Simulation summary

Task: estimate the LDA result for SrPdF6 (strontium palladium fluoride) (R-3).
Answer: calculated band gap 2.22 eV

Task: estimate the r2SCANh result for ordered Mg0.4Cd0.2Zn0.4Se (I-4m2) (+2.4% uniaxial strain along [100]).
Answer: calculated band gap 2.59 eV

Task: estimate the HSE06+D3 result for C4H6I2N2Zn (Cmcm) (at 4 GPa).
Answer: calculated minimum direct band gap 4.622 eV

Q: What does r2SCAN give for SrMg2Ag2 (I4/mmm)?
A: The formation enthalpy is -0.22 eV/atom.

Q: What does PBEsol give for Mg3La4Ag intermetallic (P4/mmm)?
A: The electronic density of states near the Fermi level (within about 0.2 eV) is 1.003 states/eV per atom.

Q: What does EV93 give for CuBeSe2 (copper beryllium selenide) (I-42d)?
A: The electronic density of states near the Fermi level (within about 0.2 eV) is 0.701 states/eV per atom.

Experiment gives C12H12S4 (P21/c) at ambient pressure a volume of 10.66 Å³/atom (296 K, diffraction).
Task: estimate the r2SCAN+D3(BJ) result for C12H12S4 (P21/c) (at 2 GPa).
Answer: atomic volume 9.1 A^3/atom

Task: estimate the PBEsol result for MgCoGaO4 (magnesium cobalt gallium oxide) (Imma).
Answer: median energy of optical transitions 4.736 eV

Task: estimate the LDA result for BaGa2Se4 (barium gallium selenide) (Cccm) (+2.25% biaxial strain in the (010) plane, other dimensions held).
Answer: electron effective mass 0.41 m_0

Task: estimate the TPSS result for SrCd2As2 (P-3m1) (+1.6% uniaxial strain along [0001], other dimensions held).
Answer: strain energy 1.555 meV per atom and uniaxial normal stress (compression negative) 1.209 GPa

Task: estimate the r2SCAN+D3(BJ) result for MnNbS4 (P2/m).
Answer: atomic volume 19.7 A^3/atom

In experiments on NaFeO2 (R-3m), a = 3.019 Å (CsCl2I type). In experiments on NaFeO2 (phase not stated), the density is 4.05 g/cm³.
Q: What does r2SCAN give for alpha-NaFeO2 (R-3m) (remark: not the ground state)?
A: The mass density is 4.376 g cm⁻³, the nearest-neighbor distance averaged over all atoms is 2.129 Å, the a is 3.017 Å, the c lattice constant is 16.01 Å and the ⟨d⟩ from the Fe site to its 6 NNs is 2.055 Å.

Task: estimate the PBEsol result for MgNi2O3 (magnesium nickel oxide) (Cmmm) (on the lattice of MgCu2O3).
Answer: magnetic moment 0.17 μB per atom

Q: What does r2SCAN give for NiIr2Se4 (C2/m) (-2.4% uniaxial strain along [001], other dimensions held)?
A: The calculated band gap is 0.00 eV.

Task: estimate the PBEsol result for IrGe (iridium germanide) (Pnma) (at 3 GPa).
Answer: electronic density of states near the Fermi level (within about 0.2 eV) 0.551 states/eV per atom

Q: What does GFN1-xTB (tight binding) give for Nb (Fm-3m) (remark: doubtful: the cell is unstable against strain in DFT)?
A: The elastic stiffness constant C11 is 35.34 GPa, the elastic stiffness constant C12 is 109.0 GPa and the elastic stiffness constant C44 is -25.55 GPa.